crystal & symmetry & case & functional & remark & result & experimental value \\
\hline
Li₃TaO₄ (trilithium tantalate) & Pmn2₁ & -0.5% uniaxial strain along [001] & r²SCAN & doubtful & harmonic mean of the directional hole effective masses 3.460 mₑ & - \\
thiospinel CuIr2S4 & Fd-3m & - & GGA-PBE & - & cell volume per atom 17.5 Å3/atom & volume 17.05 Å³/atom (295 K, diffraction) \\